Q: What does rev-vdW-DF2 give for ZrS3 (Cmcm) (pressure: 4.5 GPa)?
A: The cell volume per atom is 19.4 Å³/atom.

Task: estimate the DFT-r2SCAN result for IrCo3Ni3 (R3m).
Answer: cell volume per atom 11.4 Å³/atom

Q: What does optB88-vdW give for matlockite-type BaFBr (P4/nmm)?
A: The cell volume per atom is 26.0 Å³/atom.
In experiments on it, the volume is 25.20 Å³/atom (diffraction).

Task: estimate the MACE-MPA-0 (machine-learned potential) result for GdAsO4 (I4_1/a).
Answer: cell volume per atom 12.5 Å³/atom

Task: estimate the MS-B86bl result for CsCl-type RhIn (Pm-3m) (uniaxial [111] strain of +1%).
Answer: cell volume per atom 16.5 Å³/atom
Measurements on unstrained RhIn (Pm-3m) find a volume of 16.32 Å³/atom (diffraction).

Task: estimate the AM05 result for Ag5Cu (P4/mmm).
Answer: cell volume per atom 15.9 Å³/atom

Q: What does DFT-PBEsol give for Cd6SSeTe4 (P-3m1)?
A: The cell volume per atom is 25.0 Å³/atom.

Task: estimate the DFT-r2SCAN result for Heusler TiFe2Ga (remark: doubtful).
Answer: cell volume per atom 13.2 Å³/atom
When TiFe2Ga (Fm-3m) is measured, the volume is 12.54 Å³/atom (diffraction).

Task: estimate the SOGGA result for Cs2RbLaF6 (Fm-3m).
Answer: cell volume per atom 24.1 Å³/atom

Q: What does DFT-r2SCAN give for TaNbZn6 (P4/mmm)?
A: The cell volume per atom is 14.8 Å³/atom.

Task: estimate the DFT-r2SCAN result for LiMnBi (P4/nmm) (remark: not the ground state).
Answer: cell volume per atom 25.1 Å³/atom

Q: What does SevenNet-0 (machine-learned potential) give for TaMoCN (P3m1) ((0001) plane strained biaxially by -1%)?
A: The cell volume per atom is 10.7 Å³/atom.